Simulation summary

optPBE-vdW predicts that PbZnSSe in R3m has a calculated minimum direct band gap of 1.100 eV. HSE06+D3 predicts that C10H10Br4N2Pt in C2/m has a calculated minimum direct band gap of 1.778 eV. evGW@r2SCAN predicts that CsKTi2O12I2 in C2 (+2.4% biaxial strain in the (001) plane) has a calculated minimum direct band gap of 5.605 eV. rVV10 predicts that C6H4ClNO2 in P-1 (at 4.5 GPa) has a calculated minimum direct band gap of 3.079 eV. HSE06 gives MgZn3Hg2Te6 in C2 (-0.8% biaxial strain in the (001) plane) a calculated minimum direct band gap of 1.516 eV, a total energy per atom referenced to zero strain of 0.715 meV atom⁻¹ and an avg. in-plane stress (+ = tension) of -0.428 GPa. PBEsol gives hemusite (Cu6SnMoS8) (at 6 GPa) a calculated minimum direct band gap of 0.630 eV. BEEF-vdW predicts that Cs2SrClI3 in Immm has a calculated minimum direct band gap of 3.837 eV. B3LYP gives C7H5Br2NO2 in P-1 a calculated minimum direct band gap of 4.218 eV. PBEsol gives zinc-blende BeSe in F-43m (-3% biaxial strain in the (111) plane) a calculated minimum direct band gap of 4.037 eV. In the lab, unstrained BeSe (zincblende, F-43m) shows a smallest direct gap of 5.5 eV (direct gap at zone centre). PBE0-1/3 gives C5H5NTe3 in P-1 (at 1.5 GPa) (remark: doubtful) a calculated minimum direct band gap of 1.930 eV. GLLB-SC gives CaBi2HfO6 in R3 (at 8 GPa) a calculated minimum direct band gap of 5.380 eV. BEEF-vdW predicts that stolzite (PbWO4) has a calculated minimum direct band gap of 3.554 eV. Measurements on PbWO4 (I41/a) find a band gap of 4.7 eV (thermoluminescence and photocurrent). MN15-L predicts that C16H6N4O4 in P21 (at 6 GPa) has a calculated minimum direct band gap of 1.558 eV. HSE06 gives Si7Ge2Sn5 in R3m (at 4 GPa) a calculated minimum direct band gap of 0.538 eV. PBEsol predicts that AlGeP in P3m1 has a calculated minimum direct band gap of 1.011 eV. HSE12 predicts that La2SnN2Se2 in I4/mmm has a calculated minimum direct band gap of 1.536 eV. DD-r2SCANH gives NbOBr2 in C2 a calculated minimum direct band gap of 2.571 eV. vdW-DF-cx gives KHg2Cl5 in Immm (remark: doubtful: it relaxed to a cell whose proportions differ from the given one's by over 8%) a calculated minimum direct band gap of 1.405 eV. DD-r2SCANH predicts that Fr3YLu2S6 in C2/m (at 1 GPa) has a calculated minimum direct band gap of 4.043 eV. PBEsol0 gives ZrSn3Se8 in P-3m1 (+3.38% shear strain between [11-20] and [0001]) a calculated minimum direct band gap of 1.588 eV. HSE06 gives NbMnIrAl in F-43m (remark: doubtful) a calculated minimum direct band gap of 1.152 eV. HSE06 gives Cd5HgS3Te3 in Cm (-1.6% biaxial strain in the (001) plane) a calculated minimum direct band gap of 1.058 eV, a total energy per atom referenced to zero strain of 3.490 meV atom⁻¹ and an avg. in-plane stress (+ = tension) of -1.071 GPa. HSE06 predicts that Zn6S3SeTe2 in Cm has a calculated minimum direct band gap of 1.671 eV. r2SCAN gives Ca3SnF2 in Cmcm (at 2 GPa) a calculated minimum direct band gap of 1.336 eV. HSEsol predicts that zinc blende CdSe has a calculated minimum direct band gap of 1.419 eV. As measured, it has a band gap of 1.7 eV (sphalerite, 300 K, direct). GW (G0W0 from r2SCAN) predicts that CsH5P2O8 in P-1 (-1.5% biaxial strain in the (100) plane) has a calculated minimum direct band gap of 8.989 eV. rVV10 gives gamma-TeO2 in P212121 (+2% uniaxial strain along [001], other dimensions held) (remark: doubtful: it relaxed to a cell whose proportions differ from the given one's by over 8%) a calculated minimum direct band gap of 2.978 eV. In experiments on unstrained TeO2 (alpha-TeO2 (paratellurite), P41212), the smallest direct gap is 3.79 eV (powder, diffuse reflectance spectroscopy). GW (G0W0 from PBE) predicts that PdSBr in C2/m (+3% biaxial strain in the (001) plane, other dimensions held) has a calculated minimum direct band gap of 1.683 eV. LDA gives C5H4I2OS2 in C2/c a calculated minimum direct band gap of 1.893 eV. HSE06 predicts that Cu4Al2InBS8 in C2 (-0.5% biaxial strain in the (001) plane) has a calculated minimum direct band gap of 2.682 eV. HSE06+D3(BJ) gives C34H20F4O2 in P-1 (at 3 GPa) a calculated minimum direct band gap of 1.568 eV. HSE06 predicts that Pb5Sn2S7 in Immm has a calculated minimum direct band gap of 0.395 eV.